At the PBE level, PtCu2 (C2/m) ((001) plane strained biaxially by +3%) shows a D(E) averaged from about 0.2 eV below to about 0.2 eV above EF of 0.435 states/eV per atom, an energy difference ΔE with respect to the unstrained lattice of 16.95 meV per atom and an average in-plane stress (σxx + σyy)/2 (tensile > 0) of 6.840 GPa.

According to PBE+D3(BJ), ordered Hf0.5Ti0.5Te2 (P-3m1) has a D(E) averaged from about 0.2 eV below to about 0.2 eV above EF of 0.393 states/eV per atom, a G_VRH of 26.03 GPa, a VRH Young's modulus of 62.88 GPa, a single-crystal elastic constant C11 of 80.54 GPa, a single-crystal elastic constant C12 of 16.84 GPa and a single-crystal elastic constant C13 of 17.79 GPa.

According to PBE+D3(BJ), W2O3Se3 (Cmm2) has a lattice parameter a of 7.073 angstrom, a lattice parameter b of 9.462 angstrom, a unit-cell edge length c of 6.074 angstrom, a theoretical density of 5.331 g cm⁻³, a mean nearest-neighbour (NN) spacing of 2.036 angstrom and a first-shell O bond distance (max.) of 1.903 angstrom.

According to rSCAN, GaAl2P3 (I-4m2) ((100) plane strained biaxially by +1%) has an average volume per atom of 21 Å³/atom.

According to GFN1-xTB (tight binding), CaF2-type cobalt disilicide ((001) plane strained biaxially by +1%) has an energy difference ΔE with respect to the unstrained lattice of 1.207 meV per atom and an average in-plane stress (σxx + σyy)/2 (tensile > 0) of 1.496 GPa.

According to WC, CoAg (P-6m2) (uniaxially strained by -2.4% along [1-100]) has a net magnetization of 0.9 μB/atom.

In experiments on SrSe (Fm-3m), the static permittivity is 8.5. At the PBEsol level, rock-salt strontium selenide shows an ε(0) of 11.

At the MS2 level, InCu7O4 (P2/m) (pressure: 8 GPa) shows a computed VBM–CBM gap of 0.0 eV.

When Si (Fd-3m) is measured, the smallest direct gap is 3.3 eV (diamond, 300 K). At the GW (G₀W₀@PBE) level, diamond cubic Si (Fd-3m) shows a computed direct band gap of 3.186 eV.

At the r2SCAN level, Ta3W2C5 (I4/mmm) shows a D(E) averaged from about 0.2 eV below to about 0.2 eV above EF of 0.320 states/eV per atom.

At the LDA level, RbKAl2F8 (Cmmm) shows a heat of formation of -3.6 eV atom⁻¹.

According to PBE, ordered AlP0.5As0.5 (P3m1) (pressure: 0.5 GPa) has a lattice parameter a of 3.955 angstrom, a unit-cell edge length c of 13.00 angstrom, a theoretical density of 3.015 g cm⁻³, a mean nearest-neighbour (NN) spacing of 2.412 angstrom, a minimum first-shell distance around P of 2.388 angstrom and a first-shell P bond distance (max.) of 2.407 angstrom.

At the PBE+D3(BJ) level, MgHgCl4 (P-4m2) shows an average volume per atom of 27 Å³/atom.

At the PBEsol level, protactinium tetrachloride (PaCl4) (I41/amd) shows a lowest q = 0 optical phonon frequency ν_opt (minus sign if imaginary) of 25.90 cm⁻¹.

At the PBEsol level, MnCoAgSn (F-43m) (+1.6% [111] uniaxial strain, lateral dimensions fixed) shows a D(E) averaged from about 0.2 eV below to about 0.2 eV above EF of 0.818 states/eV per atom, a Fermi-surface average of vF of 3.651 10⁵ m/s, a spin polarization ratio near the Fermi energy of -39.45 % and a highest spin moment of any atom of 3.482 Bohr magnetons.

According to GFN1-xTB (tight binding), Co2NiSi6 (I4/mmm) (+2.4% biaxial strain in the (001) plane) has an energy difference ΔE with respect to the unstrained lattice of 5.929 meV per atom and an average in-plane stress (σxx + σyy)/2 (tensile > 0) of 2.924 GPa.

According to PBE+U, Sr2GdAu8Sn3 (Pnnm) has a lattice parameter a of 9.838 angstrom, a lattice parameter b of 14.08 angstrom and a unit-cell edge length c of 4.769 angstrom.

At the PBE level, Sc2Co3Al9 (Cmcm) shows a heat of formation of -0.6 eV atom⁻¹.

Experimentally, In6WO12 (R-3) has a volume of 12.19 Å³/atom (diffraction). At the PET-OMat-S+D3(BJ) (machine-learned potential) level, In6WO12 (R-3) shows an average volume per atom of 13 Å³/atom.

According to PBE, GaRu3C (Pm-3m) (remark: without LO-TO splitting) has a highest Γ-point phonon frequency of 529 cm⁻¹.

According to r2SCAN, Ba3HfNb2O9 (P4/mmm) has a theoretical density of 7.279 g cm⁻³, a mean nearest-neighbour (NN) spacing of 2.224 angstrom, a lattice parameter a of 4.115 angstrom, a unit-cell edge length c of 12.40 angstrom and an average nearest-neighbor distance at the 4-coordinate Nb site of 2.051 angstrom.

At the GFN1-xTB (tight binding) level, HfSi4C5 (I-4) (remark: without LO-TO splitting) shows a highest Γ-point phonon frequency of 723 cm⁻¹.

When MgO (rock salt, Fm-3m) is measured, the band gap is 7.83 eV. At the HSE06@PBE level, magnesium oxide (MgO) (P63/mmc) shows a computed VBM–CBM gap of 4.0 eV.

At the SCAN level, cubic PbZrO3 (Pm-3m) (remark: doubtful) shows a reciprocal of the direction-averaged inverse hole effective mass of 1.587 m_e.